First-principles data

SrN2 (I4/mmm), neutral V_Sr center, supercell of 24 atoms
functional: PBEsol
DOS near E_F (about ±0.4 eV): 0.510 states/eV per atom

wurtzite MgTe (P63mc), (11-20) surface, 6.9 Å film
functional: PBE
IP: 5.77 eV

Al2O3 (R3m), (11-20) face, film 4.5 angstroms in thickness
functional: HSE06
theoretical band-gap energy: 4.56 eV
experiment: bulk Al2O3 (α, R-3c): band gap = 8.8 eV (300 K)

CdGeBr4Cl2, sheet
functional: optB88-vdW
remark: doubtful: it includes the strain energy of another functional's geometry
mixing energy relative to isostructural CdGeBr6 and CdGeCl6 sheets: 0.990 meV per atom

GaN, (11-20) face, film 4.8 angstroms in thickness
functional: WC
remark: doubtful: it includes the strain energy of another functional's geometry
surface energy σ: 2.02 J m⁻²

Mo, (001) film, thickness ≈ 8 Å, Ta substituted for the outermost Mo
functional: r2SCAN
electron work function: 4.06 eV

CuZn (P4/mmm)
functional: PBEsol
mean atomic volume: 12.4 Å^3/atom
experiment: CuZn (Pm-3m): volume = 12.77 Å³/atom (diffraction)

MgSiO3, (001) film, thickness ≈ 7 Å, Se substituted for the outermost O
functional: r2SCAN
E_vac − E_CBM: 3.72 eV

GaAl11 (Amm2), neutral Ga_i center, supercell of 36 atoms
functional: PBEsol
DOS near E_F (about ±0.4 eV): 0.406 states/eV per atom

Y2CO (R-3m), (10-10) face, film 5.0 angstroms in thickness
functional: MACE-MPA-0 (machine-learned potential)
surface energy σ: 1.57 J m⁻²

InAs, (110) film, about 9 Å thick, with Sb for the outermost As
functional: LAK
IP: 4.61 eV

BiSbTe3 (C2/m), sheet, 2-layer slab
functional: PBEsol+D3
effective mass of electrons: 0.08 m_0

MgZnAl4O8 (I-4m2), Cd_Al center, 1-in-8 replacement
functional: PBEsol
remark: doubtful
net spin magnetisation per cell: 0.495 μ_B
highest spin magnetic moment among all atomic sites: 0.087 μ_B

ordered In0.5Ga0.5As (Pmn21)
functional: PBEsol
a-axis lattice constant: 4.148 Å
unit-cell edge length b: 8.339 Å
lattice parameter c: 5.865 Å
crystal density: 5.474 g/cm3
average nearest-neighbor distance: 2.493 Å
smallest interatomic separation: 2.450 Å

SnPtSe4 (P2/m), sheet, 1 ML
functional: optB88-vdW
cleavage energy: 0.40 J m⁻²

BiAsSeTe2 (R3m), sheet, 2-layer slab
functional: PBE
remark: doubtful
E_vac − E_CBM: 4.40 eV

1T-PtSe2 (P-3m1)
functional: rev-vdW-DF2
DOS near E_F (about ±0.4 eV): 0.268 states/eV per atom

MnSb, (10-10) film, thickness: approx. 10 Å
functional: LDA
electron work function: 4.67 eV

Mg3ZnCd2S3Se3 (P31m)
functional: SevenNet-l3i5+D3(BJ) (machine-learned potential)
mean atomic volume: 24.4 Å^3/atom

HfZr3O8 (Immm), (010) surface, 6.9 Å film
functional: PBE
IP: 7.31 eV

Hg3Zn2CdS3Se3 (P31m)
functional: r2SCAN
a-axis lattice constant: 7.187 Å
lattice parameter c: 6.782 Å

ZnSiO3 (C2/m), (100) face, film 17.8 angstroms in thickness
functional: AM05
E_vac − E_CBM: 4.87 eV

PbO (Pmn21)
functional: MACE-MPA-0+D3(BJ) (machine-learned potential)
remark: doubtful
formation enthalpy: -1.25 eV atom⁻¹
experiment: PbO (α, red, tetragonal, P4/nmm): formation enthalpy = -218.99 kJ/mol (298.15 K)

ordered W0.5Mo0.5O3 (P4cc)
functional: PBE
theoretical widest DOS gap near the Fermi level E_F: 0.620 eV
theoretical HOMO-LUMO gap: 0.620 eV

TlSe-type TlInSe2, (101) face, film 5.2 angstroms in thickness
functional: PBEsol
IP: 4.69 eV

Si7C (P-43m)
functional: r2SCAN
mean atomic volume: 17.3 Å^3/atom

ordered Ge0.5Si0.5O2 (C2), (100) face, film 4.2 angstroms in thickness
functional: LAK
E_vac − E_CBM: 3.62 eV

SrLaSn8 (Amm2)
functional: MACE-MPA-0 (machine-learned potential)
aggregate shear-wave velocity V_S: 1.618 km s⁻¹
Debye temperature from elastic constants: 176.3 K

CdI2-type FeBr2
functional: rev-vdW-DF2
DOS near E_F (about ±0.4 eV): 0.882 states/eV per atom
DOS spin polarization near E_F: -98.17 %
highest spin magnetic moment among all atomic sites: 3.452 μ_B
experiment: ordered moment = 4.4 μB (CdI2 type, for Fe, extrapolated to 0 K)

PbF4 (I4/mmm), sheet, 1 ML
functional: r²SCAN+D3(BJ)
E_vac − E_CBM: 7.57 eV

WC-type NbN (P-6m2), (11-20) face, film 4.4 angstroms in thickness
functional: r2SCAN
remark: doubtful: it includes the strain energy of another functional's geometry
surface energy σ: 3.22 J m⁻²

Ti2Pt2SiGe (P-4m2), Ir_Pt center, 1-in-8 replacement
functional: PBE
remark: doubtful: the moment doesn't fit the electron count, so bands are partly filled on this k-mesh
net spin magnetisation per cell: 0.583 μ_B
highest spin magnetic moment among all atomic sites: 0.092 μ_B